| compound | space group | case | method | result | measured |
|---|---|---|---|---|---|
| SrPdTl2 | Cmcm | - | r2SCAN, from the Fermi surface | mean intraband plasma frequency 4.41 eV | - |
| Ni3Si7P10 | #5 | - | r2SCAN meta-GGA | ρ_calc 3.29 g/cc; cohesive energy per atom 4.33 eV atom⁻¹ | - |
| LaPdSi3 | #107 | - | r2SCAN+rVV10 | net spin moment 0.00 μ_B/atom | - |
| Ga2Al4Si5P5 | #160 | - | r2SCAN meta-GGA | net spin moment 0.00 μ_B/atom | - |
| PtTlAs | #198 | - | r2SCAN meta-GGA | net spin moment 0.00 μ_B/atom | - |
| KZn(SO4)F | #173 | - | r2SCAN meta-GGA | heat of formation -1.93 eV atom⁻¹ | - |
| NaLiAu | #69 | - | r2SCAN meta-GGA | net spin moment 0.00 μ_B/atom | - |
| Cs3H(SH)2 | C2/m | gap: HSE06, wavelength: 589, thickness: 500 | r2SCAN+rVV10 with independent particles and HSE06's gap, at 589 nm | n at 589 nm (for ħω < direct Eg) 1.88; Δn at 589 nm (for hν < direct Eg) 0.114 | - |
| RhZr3Te3 | #176 | - | a learned potential, quasi-harmonic to first order, on a structure that the potential relaxed and DFT didn't | direction-averaged linear CTE at 300 K (MLIP) 6.3 ppm/K; average Grüneisen parameter at 300 K from a machine-learning potential 0.62; MLIP-predicted isochoric thermal pressure coefficient at 300 K 0.87 MPa/K; linear thermal expansion coefficient along the a axis at 300 K from a machine-learning potential 0.1 ppm/K; αb (300 K, MLIP) 0.1 ppm/K; thermal expansion coefficient along the c axis at 300 K from a machine-learned potential 18.7 ppm/K | - |
| LiN2 | #139 | - | DFT (PBE) | net spin moment 0.00 μ_B/atom | - |
| Ag6AsI3 | R-3c | - | r2SCAN+D4 | net spin moment 0.00 μ_B/atom | - |
| rock-salt PbTe | - | temperature: 300 | r2SCAN+rVV10 | c-axis phonon thermal conductivity κph at T = 300 K (Boltzmann transport equation, r²SCAN meta-GGA) 1.77 W m-1 K-1 | thermal conductivity 2.5 W/(m K) (300 K) |